At the DFT-PBEsol level, NiZrSi in P4/nmm shows a density of states within about 0.2 eV of the Fermi level of 0.585 states/eV per atom, a shear modulus (Hill average) of 95.11 GPa, a Young's modulus (Hill average) of 240.3 GPa, an elastic constant C11 of 269.9 GPa, an elastic constant C12 of 102.5 GPa and an elastic constant C13 of 119.0 GPa.
At the DFT-PBEsol level, Sn2Ge3SSe4 in R3m shows a formation energy of -0.32 eV/atom.
At the DFT-HSE06 level, ZnCdSrSi₂ in I4̄m2 shows a calculated band gap of 0.00 eV.
In the lab, unstrained ZrO2 (P21/c) shows a volume of 11.74 Å³/atom (diffraction). According to PET-OMat-S (machine-learned potential), anatase-type ZrO₂ (biaxial ε∥ = +2.4%, (110) plane) has a volume of 14.8 Å³/atom.
According to DFT-PBEsol, AlPt₂W in P4/mmm (lattice fixed to that of WRh₂Al) has a density of states within about 0.2 eV of the Fermi level of 0.698 states/eV per atom and a mean Fermi velocity of 4.040 10⁵ m/s.
According to MACE-MPA-0 (machine-learned potential), TaTi₂Ge₃ in P2/m has a volume of 16.2 Å³/atom.
According to DFT-HSE06, Lu₃GeSe₂ in Immm has a density of states within about 0.2 eV of the Fermi level of 0.211 states/eV per atom, a shear modulus (Hill average) of 53.65 GPa, a Young's modulus (Hill average) of 131.2 GPa, a Poisson's ratio (Hill average) of 0.223, a longitudinal speed of sound in a polycrystal of 4.076 km/s and a transverse speed of sound in a polycrystal of 2.434 km/s.
In experiments on HgS (F-43m), the formation enthalpy is -53.6 kJ/mol (black, cubic). At the HSE06+D3(BJ) level, β-HgS in F-43m (remark: doubtful: it includes the strain energy of another functional's geometry) shows a formation energy of -0.29 eV/atom.